Calculations on BaSnS2 in P21/c with HSE06 hybrid DFT yield a calculated band gap of 2.37 eV. Measurements on it find a band gap of 2.4 eV (monoclinic).

With r2SCAN meta-GGA, we obtain for LiCaAu2 in Fm-3m a calculated band gap of 0.00 eV.

Calculations on ZrSCl6 in P-1 with an optimally tuned hybrid with spin-orbit coupling yield a calculated band gap of 5.81 eV.

With HSE06 hybrid DFT, we obtain for Hf2Nb(SH)S5 in Cm a calculated band gap of 0.56 eV.

Calculations on Nb3TeCl7 in P3m1 with r2SCAN+rVV10 yield a calculated band gap of 0.90 eV.

With GW (G0W0 from r2SCAN), we obtain for Na4SrP2 in R-3m (start: r²SCAN) a calculated band gap of 1.96 eV.

Calculations on Ca2Mn4As3P in C2/m with HSE06 hybrid DFT yield a calculated band gap of 0.87 eV.

With DD-RSH-CAM with spin-orbit coupling, we obtain for RbHgGeF6 in P-1 a calculated band gap of 8.18 eV.

Calculations on Rb2Tl3InCr6O24 in C2/m with DD-r2SCANH with spin-orbit coupling yield a calculated band gap of 3.87 eV.

With r2SCAN meta-GGA, we obtain for KOs2Si2 in I4/mmm a calculated band gap of 0.00 eV.

Calculations on K2Ta2NiAs4 in C222 with HSE06 hybrid DFT yield a calculated band gap of 1.02 eV.

Calculations on TiO(SO4) in Cc with r2SCAN meta-GGA yield a calculated band gap of 3.42 eV.

With GW (G0W0 from r2SCAN), we obtain for InZrS3Cl in P21/m (start: r²SCAN) a calculated band gap of 2.42 eV.

With an optimally tuned hybrid with spin-orbit coupling, we obtain for Ba2ZnTeO6 in Fm-3m a calculated band gap of 3.32 eV. In experiments on Ba2ZnTeO6 (12-layer polytype, R-3m), the band gap is 3.52 eV (powder, UV-visible absorption).

With DD-r2SCANH with spin-orbit coupling, we obtain for LiScMo2O8 in P-3m1 a calculated band gap of 6.52 eV.

Calculations on WB2O6 in C2 with HSE06 hybrid DFT yield a calculated band gap of 3.96 eV.

With r2SCAN+rVV10, we obtain for NaCdSb in Pnma a calculated band gap of 0.40 eV.

Calculations on rock-salt LaTe in Fm-3m with r2SCAN+rVV10 yield a calculated band gap of 0.00 eV. Measurements on it find a band gap of 0 eV (NaCl type, a metal, no gap).

With HSE06 hybrid DFT, we obtain for ZnAlSbS in R3m a calculated band gap of 0.66 eV.

With HSE06 hybrid DFT, we obtain for GeS2 in P4_2/nmc a calculated band gap of 2.26 eV. As measured, GeS2 (amorphous) has an optical gap of 3.2 eV (298 K, approximate).

With HSE06 hybrid DFT, we obtain for Tl3V5O14 in P31m a calculated band gap of 3.20 eV.

With r2SCAN+rVV10, we obtain for B1 YP a calculated band gap of 0.00 eV. Experiment gives it a band gap of 1.0 eV.

With HSE06 hybrid DFT, we obtain for GeSe in Pnma a calculated band gap of 1.34 eV. As measured, GeSe (orthorhombic, Pnma) has a band gap of 1.16 eV.

With an optimally tuned hybrid with spin-orbit coupling, we obtain for CuInSi2As4 in I-4 a calculated band gap of 1.24 eV.

Calculations on BiOBr2 in C2/m with r2SCAN+D4 yield a calculated band gap of 1.68 eV.

With r2SCAN+rVV10, we obtain for BeSnF4 in C2/c a calculated band gap of 2.60 eV.

Calculations on K2Bi7 in P-3m1 with r2SCAN meta-GGA yield a calculated band gap of 0.00 eV.

Calculations on CaSc2 in I4/mmm with r2SCAN meta-GGA yield a calculated band gap of 0.00 eV.

Calculations on BeAlB2 in Cmcm with r2SCAN+rVV10 yield a calculated band gap of 0.00 eV.

Calculations on Pa2Ni in I4/mcm with r2SCAN meta-GGA yield a calculated band gap of 0.00 eV.

Calculations on ordered Mg0.8Zn0.2O in I4/mmm with HSE06 hybrid DFT yield a calculated band gap of 4.66 eV.

Calculations on KNa2BP2 in I4/mmm with r2SCANh yield a calculated band gap of 2.63 eV.